Sr2Fe2OS2Cl2 [I4/mmm] was studied in TM (remark: doubtful: it includes the strain energy of another functional's geometry), where its energy of formation equals -1.54 eV per atom. ZrWGe2Si2 [P4mm] was studied in DFT (PBEsol), where its elastic constant C33 equals 304.1 GPa, its elastic constant C44 equals 164.2 GPa, its Drude plasma energy (mean over directions) equals 4.624 eV, its Drude plasma energy (in the basal plane) equals 5.098 eV, its Drude plasma energy (along c) equals 3.487 eV and its resistivity times mean free path, ρλ (mean over directions) equals 15.83 10⁻¹⁶ Ω m². Within DFT (PBEsol), 9R-BaRuO3 [R-3m] (-2.4% axial strain in the [11-20] direction) is found to have a lowest optical phonon at the zone centre (negative if imaginary) of 52.98 cm⁻¹. Within DFT-LDA, Au3Cu [Pm-3m] (+2% equibiaxial strain in (110)) is found to have a volume of 15.6 Å³ per atom. Experiment gives unstrained Au3Cu (Pm-3m) a volume of 15.76 Å³/atom (diffraction). RuPd5 [P-62m] (+3% axial strain in the [11-20] direction) was studied in hybrid DFT (HSE06) (remark: without LO-TO splitting), where its top optical phonon equals 213 cm⁻¹. Within DD-r2SCANH, CsRb2Au3P2 [R-3m] is found to have a calculated band gap of 2.16 eV. Within PET-OMat-S (machine-learned potential), Cd3MgSe2Te2 [P3m1] (remark: without LO-TO splitting) is found to have a top optical phonon of 261 cm⁻¹. NaGeN [P63mc] was studied in DFT (PBEsol) (remark: without LO-TO splitting), where its top optical phonon equals 611 cm⁻¹.